Formula, Space group, Method, Volume [Å³ per atom], measured
Cs1 Rb1 S4 Sc2, No. 6, PBEsol, 24.3, -
Mg1 O6 Ti2 Zn1, No. 146, rigid-ion Morse (force field), 10.5, -
S1 Se3 Y2, No. 1, PBEsol, 24.7, -
ilmenite-type MgSnO3, -, PBEsol, 11.4, -
Cr1 Nb2 Ru3, No. 166, PBEsol, 14.7, -
alpha-cristobalite GeO2, -, PBEsol, 14.9, GeO2 (P42/mnm): volume 9.26 Å³/atom (diffraction)
Ag4TeO5, I4/m, PET-OMAD-S (machine-learned potential), 13.6, -
Li1 Mg1 Rh2 Zn2, No. 1, PBEsol, 13.7, -
Cu8 Ge1 Sn1, No. 89, HSE06, 14.5, -
In2PN, Pmc21, MACE-MPA-0+D3(BJ) (machine-learned potential), 19.9, -
PdCo2AuIn6, Pm, PBEsol, 18.9, -
Ba1 Se3 Ta1, No. 194, PBEsol, 25.4, -
Al1 Po2 Tl1, No. 140, PBEsol, 31.6, -
As4 Fe4 P1 Sb3, No. 8, MS0, 16.3, -
Ni1 Pt1 Te10, No. 12, SevenNet-l3i5 (machine-learned potential), 29.7, -
Ca3Ni2Ga4, C2/m, PET-OMat-S (machine-learned potential), 20.7, -